First-principles data

formula	space group	theory	result	observed
NaFe₃Al₉	C2/m, no. 12	r2SCAN	largest site-resolved magnetic moment 2.08 μB; saturation magnetization 0.32 T; magnitude of the spin polarization at the Fermi level 29 %; lowest energy among non-FM spin configurations, referenced to FM 20 meV per magnetic atom	-
NiHfBr₆	P3̄1c, no. 163	r2SCAN+U	largest site-resolved magnetic moment 1.64 μB; saturation magnetization 0.00 T; lowest energy among non-FM spin configurations, referenced to FM -1 meV per magnetic atom	-
SrMn₂As₂	I4/mmm, no. 139	r2SCAN	largest site-resolved magnetic moment 3.88 μB; saturation magnetization 0.00 T; lowest energy among non-FM spin configurations, referenced to FM -445 meV per magnetic atom	SrMn2As2 (trigonal CaAl2Si2-type, P-3m1): ordered moment = 3.6 μB (for Mn, neutron diffraction)
Na₂Ni₇O₁₄	P1̄, no. 2	r2SCAN+U	largest site-resolved magnetic moment 0.93 μB; saturation magnetization 0.00 T; lowest energy among non-FM spin configurations, referenced to FM -5 meV per magnetic atom	-